When Si is calculated with PBE+D3 (remark: of the electrons alone, at long wavelengths), the refractive index is 3.59 and the birefringence is 0.000. When it is measured, the refractive index is 3.5 (typical value).
When CdI2-type FeI2 is calculated with DFT (LDA), the formation energy from the elements is 0.04 eV per atom. As measured, FeI2 (P-3m1) has a formation enthalpy of -113 kJ/mol (298 K).
When monoclinic Bi3FeMo2O12 is calculated with PBE+U, the atomic volume is 14.4 Å^3/atom.
We ran HSE06, corrected for spin-orbit coupling on spinel HgIn2S4 and found that its calculated Eg^dir is 1.69 eV. As measured, it has a smallest direct gap of 1.75 eV (optical reflection).